Computed values

When 27H-silicon carbide (P3m1) (-0.5% strain applied along the [11-20] axis) is calculated with DD-RSH-CAM, the computed E_gap is 3.00 eV. As measured, unstrained SiC (2H, P63mc) has a band gap of 3.3 eV (298 K, indirect, approximate). When Fe4Co2PdNi (Amm2) is calculated with DFT-HSE06, the computed E_gap is 0.00 eV. We ran optPBE-vdW on ordered Ge₁.₂₅Si₁.₇₅C (Pm) (-1% strain applied along the [001] axis) and found that its computed E_gap is 0.00 eV. When Sr₂NaKCl₆ (R3) (+0.75% strain applied along the [11-20] axis) is calculated with MS1, the computed E_gap is 6.20 eV. We ran optB86b-vdW on Fe₂RhRuP₄ (Pm) and found that its computed E_gap is 0.00 eV. We ran DFT-HSE06 on In2HfSe3 (P21/m) and found that its computed E_gap is 0.49 eV. When Ruddlesden–Popper Sr3Ti2O7 (I4/mmm) (-3% biaxial strain in the (110) plane) is calculated with DFT-r2SCAN, the computed E_gap is 2.32 eV. In the lab, unstrained Sr3Ti2O7 (I4/mmm) shows a band gap of 3.44 eV (powder, 295 K, diffuse reflectance). We ran OFR2 on NiFeCaSi₂ (I-4m2) and found that its computed E_gap is 0.00 eV. We ran PBEsol+DMFT on VHf₂S₆ (R-3) (under an applied pressure of 1 GPa) and found that its computed E_gap is 0.00 eV. When GaLu₄Mg₃ (P4/mmm) is calculated with WC, the computed E_gap is 0.00 eV. We ran DFT-r2SCAN on W₂Hf₃Se₉Te (P3m1) and found that its computed E_gap is 0.00 eV. When CoIr₅ (Amm2) (↑↓↑↓ spin order) is calculated with DFT-r2SCAN, the computed E_gap is 0.00 eV. We ran r2SCAN+D3(BJ) on In₂AlSe₃ (P1) (+3.6% strain along [010], no Poisson relaxation) and found that its computed E_gap is 1.10 eV. We ran WC on Sr2Pd3ZnGa4 (P-4m2) (on the lattice of Sr2Au3ZnGa4) and found that its computed E_gap is 0.00 eV. When zinc-blende mercury selenide (F-43m) is calculated with mBEEF, the computed E_gap is 0.00 eV. In the lab, it shows a band gap of 0.0 eV (zero-gap material). We ran HISS on Sn₂VTaSe₈ (P-1) and found that its computed E_gap is 0.00 eV.